Calculated properties

hexagonal Co5Cu in No. 187, -1.5% biaxial strain in the (0001) plane by GGA-PBE -> volume 10.8 Å³/atom
monoclinic dicopper tin trisulfide, -1% biaxial strain in the (001) plane by GGA-PBE -> volume 20.4 Å³/atom; vs observed: unstrained Cu2SnS3 (Cc): volume 20.06 Å³/atom (293 K, diffraction)
L10 CoNi in P4/mmm, at 5 GPa by r²SCAN -> volume 10.4 Å³/atom
tetragonal Cs5Cd2As3 in No. 139 by r²SCAN -> volume 36.5 Å³/atom
InGa5As6 in Cm by PET-MAD-S 1.6 (machine-learned potential) -> volume 23.7 Å³/atom
rhombohedral ordered In0.25Al0.75As0.25Sb0.75 in No. 160 by GGA-PBE -> volume 30.0 Å³/atom
tetragonal C5HfN8 in No. 82 by GGA-PBEsol -> volume 8.9 Å³/atom
tetragonal Ba2HfSnSe6 in No. 123, at 2.5 GPa by PET-MAD-S 1.6 (machine-learned potential) -> volume 27.8 Å³/atom
hexagonal LiAg3 in No. 194, +3% biaxial strain in the (0001) plane by GGA-PBE -> volume 17.8 Å³/atom
α-calcium fluoride by GGA-PBEsol -> volume 13.3 Å³/atom; vs observed: volume 13.58 Å³/atom (diffraction)
rhombohedral ordered Mg0.5Zn0.5SiO3 in No. 146, at 6 GPa by GGA-PBEsol -> volume 8.7 Å³/atom
cubic BaBF4I in No. 216 by revPBE -> volume 21.3 Å³/atom
monoclinic TiTaGeSi3 in No. 5, at 1.5 GPa by GGA-PBE -> volume 14.8 Å³/atom
SnSiO4 in C2, +1.5% uniaxial strain along [010] by MACE-MPA-0 (machine-learned potential) -> volume 18.7 Å³/atom
cubic cesium tin tribromide in No. 221 by PET-OMAD-S (machine-learned potential) -> volume 38.1 Å³/atom
tetragonal indium in No. 139, at 2 GPa by RPBE -> volume 26.8 Å³/atom; vs observed: In (I4/mmm) at ambient pressure: volume 25.49 Å³/atom (diffraction)